First-principles data

When a two-dimensional crystal of 1T-NbSe2 [P-3m1, No. 164] (4L) is calculated with LDA, the density of states within about 0.2 eV of the Fermi energy is 0.560 states/eV per atom.

When Sb_Ge (site 2 of 3) in Ge3Si5 [Pm, No. 6] (1 in every 12 substituted) is calculated with LDA (remark: doubtful: it includes the strain energy of another functional's geometry), the energy of substitution is 0.85 eV.

When a sheet of SnPt2S2Se4 is calculated with HSE, the electron affinity χ is 4.12 eV.

We ran HSE on the (110) surface of Na2ClF [P4/mmm] (13.3 Å film) and found that its calculated Eg^dir is 6.673 eV.

We ran r2SCAN+SOC on the (110) surface of ScInN2 [P4/mmm] (4.6 Å film) (remark: doubtful: it includes the strain energy of another functional's geometry) and found that its surface energy is 1.12 J/m2.

When a neutral Ga vacancy (next to 1 Ga and 3 Se) in a sheet of Ga2TeSe (36-atom cell) is calculated with GGA-PBEsol (remark: doubtful), the WF is 5.03 eV.

When a two-dimensional crystal of Nb2SeS3Br4 [Cm, No. 8] (3L) is calculated with r2SCAN+D3(BJ), the mean nearest-neighbor separation is 2.426 Å, the vertical height h between the lowest and highest atoms is 17.03 Å and the mean interlayer spacing ⟨d⟩ is 6.487 Å.

We ran PET-MAD-S 1.6 (machine-learned potential) on the (001) Sc2AlN3 surface [Immm, No. 71] (film thickness 9.2 Å) and found that its surface energy is 2.95 J/m2.

We ran GGA-PBEsol on neutral V_Hf in TiHfO4 [Pc, No. 7] (supercell of 24 atoms) and found that its average nearest-neighbor outward relaxation at the defect site is 0.201 Å and its maximum host-atom displacement is 0.816 Å.

We ran GGA-PBEsol on TaFeBa2O6 [P4/mmm, No. 123] and found that its density of states within about 0.4 eV of the Fermi energy is 0.208 states/eV per atom, its electron spin polarization in an energy window around EF is -43.99 %, its Voigt–Reuss–Hill shear modulus is 93.54 GPa, its Young's modulus E in the Hill approximation is 231.4 GPa, its C11 is 327.7 GPa and its C12 is 91.22 GPa.

When the (100) Zn2CdTe3 surface [I-4m2, No. 119] (film thickness 11.0 Å) is calculated with HSE06@PBE, the E_vac − E_VBM is 5.59 eV.

When In2PSb [R3m] is calculated with PET-MAD-S 1.6 (machine-learned potential), the formation enthalpy is -0.24 eV atom⁻¹.

We ran LDA on neutral V_Ta (site 2 of 2) in ReWTa2S8 [Pmm2, No. 25] (supercell size: 24 atoms, reference: pure elements) (remark: doubtful: it includes the strain energy of another functional's geometry) and found that its E_f is 7.47 eV.

We ran optB88-vdW on MoHfAs4 [Cm, No. 8] (remark: doubtful: it includes the strain energy of another functional's geometry) and found that its formation enthalpy is -0.40 eV atom⁻¹.

When the (110) Si2SnGe surface [P4/mmm, No. 123] (film thickness 8.2 Å) is calculated with r²SCAN, the WF is 4.48 eV.

When the (010) PdHfSi surface [Pnma, No. 62] (film thickness 3.9 Å) is calculated with GGA-PBEsol, the mean nearest-neighbor separation is 2.542 Å, the slab thickness between the outermost nuclei is 2.512 Å and the closest atom–atom distance is 2.478 Å.

We ran PET-OMAD-S (machine-learned potential) on NbPdSi [Pnma] and found that its volume per atom is 14.8 Å³ per atom.

We ran PET-OMat-S (machine-learned potential) on W3GeSi5 [Fmm2, No. 42] and found that its formation enthalpy is -0.25 eV atom⁻¹.

We ran r2SCAN+D3(BJ)-ATM on the (010) surface of InGaSb2 [Cm] (8.6 Å film) and found that its density of states within about 0.2 eV of the Fermi energy is 0.303 states/eV per atom.

We ran rev-vdW-DF2 on alpha-PbO [P4/nmm, No. 129] and found that its length of lattice vector a is 4.033 Å. Measurements on it find a = 3.96, c = 5.01 Å (diffraction).

We ran rev-vdW-DF2 on a two-dimensional crystal of Fe2PCl [P4mm, No. 99] (2L) and found that its mean nearest-neighbor separation is 2.317 Å, its vertical height h between the lowest and highest atoms is 8.899 Å and its mean interlayer spacing ⟨d⟩ is 5.683 Å.

We ran PBE+D3(BJ) on a neutral Sn interstitial in TiSnSe4 [P3m1] (24-atom cell) (remark: doubtful) and found that its net spin magnetic moment per cell is 0.081 μ_B.

When a two-dimensional crystal of In3Se2S [Cm, No. 8] (number of layers: 1) is calculated with r2SCAN+D3(BJ) (remark: doubtful), the E_vac − E_VBM is 6.39 eV.

We ran GGA-PBEsol on the (10-10) surface of NiAs-type CrSb [P63/mmc] (13.7 Å film) and found that its net magnetization is 1.38 μB/atom.

When the (11-20) AlBNAs surface [R3m, No. 160] (film thickness 8.1 Å) is calculated with LDA, the E_vac − E_VBM is 5.03 eV.

We ran r²SCAN on a neutral O vacancy in SnO2 [P42/nmc] (24-atom cell, Sn-rich) and found that its E_f is 0.88 eV.

We ran rev-vdW-DF2 on Mo4S3Se5 [P3m1, No. 156] and found that its calculated largest energy gap near the Fermi level is 0.307 eV and its calculated highest occupied to lowest unoccupied eigenvalue gap is 0.307 eV.

When a neutral O vacancy (site 1 of 2) in BaSrTi2O6 [I4mm] (30-atom cell) is calculated with GGA-PBEsol, the average nearest-neighbor outward relaxation at the defect site is 0.098 Å and the maximum host-atom displacement is 0.195 Å.

We ran HSE on the (010) surface of CaC2-II [C2/c] (8.2 Å film) and found that its E_vac − E_VBM is 6.21 eV.

When Ag6CuLiO4 [I222, No. 23] is calculated with MACE-MPA-0 (machine-learned potential), the formation enthalpy is -0.44 eV atom⁻¹.

We ran GGA-PBE on Ta_Nb in Nb (1 in every 32 substituted) and found that its length of lattice vector a is 3.309 Å, its ⟨d⟩ from the doped site to its 8 NNs is 2.874 Å and its ΔV/V (per-atom volumes) is 0.034 %.

We ran PBE+D3(BJ) on the (001) α-cristobalite SiO2 surface (film thickness 5.3 Å) and found that its calculated Eg^dir is 3.288 eV. In experiments on bulk SiO2 (P42/mnm), the optical gap is 8.75 eV (single crystal, 290 K, optical absorption threshold).